r²SCANh gives a vanadium dopant on a niobium site (site 2 of 2) in Nb₂GeO₆ [Cc] (1 of 8 replaced) a calculated widest gap near the Fermi level of 2.209 eV and a calculated gap between filled and empty levels of 2.209 eV.
optB88-vdW predicts that strontium metatantalate [Pnma] has a calculated widest gap near the Fermi level of 3.254 eV and a calculated gap between filled and empty levels of 3.254 eV. As measured, SrTa2O6 (Pnma) has a band gap of 4.4 eV (powder, diffuse-reflection absorption spectroscopy).